First-principles data

crystal & space group & case & theory & remark & result & expt. \\
\hline
La6PdNi12Ag4 & Im-3m & - & DFT-PBE & - & unit-cell parameter a 9.389 Å & - \\
Ga2In3P4As & R3m & +1.5% uniaxial strain along [0001] & DFT-PBE & - & unit-cell parameter a 4.110 Å; lattice parameter c 51.29 Å; calculated density 4.534 g cm⁻³; mean nearest-neighbour distance 2.482 Å; minimum distance from As to its nearest neighbors 2.517 Å; distance from As to its farthest first-shell neighbor 2.695 Å & - \\
CrB-type calcium monosilicide & - & at 8 GPa & DFT-PBEsol & - & unit-cell parameter a 4.289 Å; lattice constant b 10.26 Å; lattice parameter c 3.749 Å; calculated density 2.744 g cm⁻³; mean nearest-neighbour distance 2.654 Å; minimum distance from Si to its nearest neighbors 2.368 Å & CaSi (Cmcm): a = 4.59, b = 10.795, c = 3.91 Å (diffraction, on the paper's own axes); CaSi (orthorhombic, Cmcm) at ambient pressure: density = 2.39 g/cm³ (298 K) \\
AlGaInN3 & P3m1 & +1.5% biaxial strain in the (0001) plane & DFT-PBEsol & - & unit-cell parameter a 3.315 Å; lattice parameter c 15.95 Å; calculated density 5.549 g cm⁻³; mean nearest-neighbour distance 1.955 Å; minimum distance from Ga to its nearest neighbors 1.929 Å; distance from Ga to its farthest first-shell neighbor 2.007 Å & - \\
B27 titanium monosilicide & - & - & DFT (LDA) & - & unit-cell parameter a 6.408 Å; lattice constant b 3.594 Å; lattice parameter c 4.929 Å; calculated density 4.445 g cm⁻³; mean nearest-neighbour distance 2.450 Å & a = 6.55, b = 3.64, c = 4.99 Å (published cell of synthetic TiSi, on the paper's own axes), density = 4.24 g/cm³ (orthorhombic) \\
HfSSe & P3m1 & +1% uniaxial strain along [11-20] & PBE+D3(BJ) & - & unit-cell parameter a 3.664 Å; lattice parameter c 5.903 Å; calculated density 6.965 g cm⁻³; mean nearest-neighbour distance 2.581 Å; minimum distance from Hf to its nearest neighbors 2.538 Å; distance from Hf to its farthest first-shell neighbor 2.677 Å & - \\
FeIrLi2O4 & R-3m & - & DFT-PBE & doubtful: the run may have ended in a false, metastable or unconverged electronic or spin state & unit-cell parameter a 3.015 Å; lattice parameter c 28.64 Å; calculated density 7.200 g cm⁻³; mean nearest-neighbour distance 2.074 Å; minimum distance from Fe to its nearest neighbors 2.024 Å; distance from Fe to its farthest first-shell neighbor 2.024 Å & - \\
tetragonal lithium indium oxide & - & +2.4% biaxial strain in the (001) plane & DFT-PBE & - & unit-cell parameter a 4.480 Å; lattice parameter c 9.165 Å; calculated density 5.552 g cm⁻³; mean nearest-neighbour distance 2.190 Å; minimum distance from Li to its nearest neighbors 2.243 Å; distance from Li to its farthest first-shell neighbor 2.243 Å & unstrained LiInO2 (tetragonal α-LiFeO2 structure, I41/amd): a = 4.3, c = 9.32 Å \\
CdIn2GeO6 & P-6m2 & at 4 GPa & DFT-PBE & - & unit-cell parameter a 3.509 Å; lattice parameter c 12.39 Å; calculated density 6.418 g cm⁻³; mean nearest-neighbour distance 2.003 Å; minimum distance from Cd to its nearest neighbors 2.026 Å; distance from Cd to its farthest first-shell neighbor 2.026 Å & - \\
GaAuI4 & C2/m & at 3 GPa & PBE+D3(BJ) & doubtful & unit-cell parameter a 13.21 Å; lattice parameter c 7.157 Å; mean nearest-neighbour distance 2.649 Å & - \\
AgI & F-43m & - & DFT-PBE & - & unit-cell parameter a 6.624 Å; calculated density 5.365 g cm⁻³; mean nearest-neighbour distance 2.868 Å & a = 6.502 Å (sphalerite), density = 5.67 g/cm³ (miersite, calculated from X-ray cell) \\
cerium hexaboride (CeB6) & Pm-3m & +1% uniaxial strain along [111] & DFT-PBE & - & unit-cell parameter a 4.122 Å; calculated density 4.859 g cm⁻³; mean nearest-neighbour distance 1.835 Å; minimum distance from Ce to its nearest neighbors 3.016 Å; distance from Ce to its farthest first-shell neighbor 3.056 Å; mean transverse strain ε_trans -0.316 % & unstrained CeB6 (Pm-3m): density = 4.87 g/cm³ (298 K); unstrained CeB6 (cubic hexaboride, Pm-3m): a = 4.141 Å \\
Hf3ZrCN3 & R3m & -0.5% uniaxial strain along [0001] & DFT-PBE & - & unit-cell parameter a 3.244 Å; lattice parameter c 31.59 Å; calculated density 11.78 g cm⁻³; mean nearest-neighbour distance 2.267 Å; minimum distance from Zr to its nearest neighbors 2.303 Å; distance from Zr to its farthest first-shell neighbor 2.353 Å & - \\
Fe2O3 & R-3c & -1% biaxial strain in the (0001) plane & DFT-PBEsol & - & unit-cell parameter a 4.681 Å; lattice parameter c 13.43 Å; calculated density 6.242 g cm⁻³; mean nearest-neighbour distance 1.873 Å; minimum distance from O to its nearest neighbors 1.873 Å; distance from O to its farthest first-shell neighbor 1.948 Å & unstrained Fe2O3 (R-3c): a = 5.034, c = 13.744 Å (powder XRD); unstrained Fe2O3 (hematite, R-3c): density = 5.26 g/cm³ (specific gravity) \\
FePtNi6 & Pmm2 & -0.5% biaxial strain in the (001) plane & DFT-PBE & - & unit-cell parameter a 4.119 Å; lattice constant b 5.092 Å; lattice parameter c 4.432 Å; calculated density 10.77 g cm⁻³; mean nearest-neighbour distance 2.505 Å; minimum distance from Pt to its nearest neighbors 2.546 Å & - \\
Sn2CdZnO6 & Cm & - & DFT-PBE & - & unit-cell parameter a 11.67 Å; lattice constant b 3.276 Å; lattice parameter c 7.833 Å; calculated density 5.993 g cm⁻³; mean nearest-neighbour distance 2.053 Å; β (conventional cell) 109.0 degrees & - \\